Computed values

Calculations on TiO2 in P3121 with HSE yield a theoretical direct gap E_g,dir of 4.956 eV. In experiments on TiO2 (anatase, I41/amd), the smallest direct gap is 3.98 eV (experiment quoted from earlier work).
With GGA-PBE, we obtain for a Nb-for-Ta substitution (Nb_{Ta}) in tantalum molybdenum nitride TaMo2N3 in #25 (25% Nb) a cell length a of 2.903 angstrom, a b-axis lattice constant of 8.592 angstrom, a c-axis lattice parameter of 5.030 angstrom, a doped-site bond distance d_avg, averaged over the 6 nearest neighbours of 2.209 angstrom and a lattice volume change on a per-atom basis of -0.084 %.
Calculations on the (010) surface of GeSi2N4 in P21/m (7.5 Å film) with LDA yield an E_vac − E_VBM of 6.1 eV.
Calculations on ordered Ga0.5Al0.5Sb in #8 with GGA-PBE yield an atomic volume of 24 A^3/atom.
With HSE06@PBE, we obtain for a 4H-silicon carbide(10-10) slab (8.0 Å film, hydrogen-capped) an E_vac − E_VBM of 5.6 eV.
With GGA-PBEsol, we obtain for tetragonal rutile vanadium dioxide a cell length a of 4.540 angstrom, a c-axis lattice parameter of 2.806 angstrom, a theoretical density of 4.762 g/cm^3, an average nearest-neighbor distance of 1.907 angstrom and a shortest nearest-neighbor distance of 1.907 angstrom. In experiments on VO2 (P42/mnm), a = 4.549 Å (tetragonal) and the density is 4.65 g/cm³ (tetragonal, theoretical density).
Calculations on a neutral B-on-P antisite defect (B_{P}) (3-fold site) in InBP2 in #160 (28-atom cell, from the pure elements) with LDA yield an E_f of 1.9 eV.
With GGA-PBEsol, we obtain for delafossite silver gallium oxide in #166 a cell length a of 2.988 angstrom, a c-axis lattice parameter of 18.52 angstrom, a theoretical density of 7.293 g/cm^3, an average nearest-neighbor distance of 2.018 angstrom and a mean interatomic distance between gallium and its 6 nearest neighbouring atoms of 1.998 angstrom. When AgGaO2 (R-3m) is measured, a = 2.989, c = 18.523 Å (3-layer polytype, powder XRD).
With PET-OMat-S (machine-learned potential), we obtain for the osmium ruthenium boride OsRuB4 in #25 a bulk modulus B of 286 GPa.
Calculations on magnesium phosphide in #224 with PW91 yield a formation energy of -0.5 eV per atom. Experiment gives Mg3P2 (Ia-3) a formation enthalpy of -464.6 kJ/mol (298 K, relative to white phosphorus).
Calculations on an ordered Mg0.5Cd0.5Se(11-20) slab in #160 (10.8 Å film) with GGA-PBEsol (remark: doubtful: it includes the strain energy of another functional's geometry) yield a surface energy σ of 0.4 J/m^2.
Calculations on the (110) surface of Cs2YAgF6 in Fm-3m (10.0 Å film) with GGA-PBE yield a theoretical direct gap E_g,dir of 2.649 eV.
Calculations on a hcp lead(0001) slab in #194 (8.9 Å film) with GGA-PBE yield an average nearest-neighbor distance of 3.506 angstrom, a distance between the top and bottom atomic planes of the slab of 5.882 angstrom and a shortest nearest-neighbor distance of 3.506 angstrom.
Calculations on a (100) film of ordered Hf0.5Ti0.5Si (about 7 Å thick (on the ordered crystal's own axes)) with r²SCAN+rVV10 yield a WF of 3.8 eV.
With SevenNet-0 (machine-learned potential), we obtain for Hf2ZrSi3O12 in #1 an atomic volume of 16 A^3/atom.
Calculations on Sn substituting for Sb (site 4 of 4) in a sheet of Sb4SSeTe4 (1 in 8) with LDA (remark: doubtful) yield a WF of 5.6 eV.
With rVV10, we obtain for GeSb2Se2Te2 in R3m a bulk modulus B of 39 GPa.
Calculations on the (100) surface of VIr3 in I4/mmm (9.5 Å film) with optB88-vdW yield a density of electronic states g(E) within roughly 0.2 eV on either side of the Fermi level of 1.061 states/eV per atom.
With PBE+D3, we obtain for a neutral Bi-on-K antisite defect (Bi_{K}) in potassium bismuth sulfide in #166 (28-atom cell) (remark: doubtful) a net μ_spin per cell of 0.251 μ_B and a maximum site-projected spin moment of 0.080 μ_B.
Calculations on a neutral Ta vacancy in TaWS2Se2 in P-6m2 (24-atom cell) with r²SCAN yield a density of electronic states g(E) within roughly 0.4 eV on either side of the Fermi level of 0.359 states/eV per atom.
With GGA-PBEsol, we obtain for an orthorhombic platinum silicide(0 1 0) slab (9.0 Å film) a WF of 5.1 eV. Experiment gives PtSi (Pnma) a work function of 4.97 eV.
With LDA, we obtain for a sheet of epsilon-indium monoselenide in #187 (3 layers) an E_vac − E_VBM of 5.7 eV.
Calculations on the (10-10) surface of Sc2InN3 in P-3m1 (8.4 Å film) with GGA-PBEsol yield an E_vac − E_CBM of 3.5 eV.
With PW91, we obtain for Bi substituting for Te in MoSTe in P-3m1 (1 in 8) (remark: doubtful: it includes the strain energy of another functional's geometry) a ΔE_sub of 1.0 eV.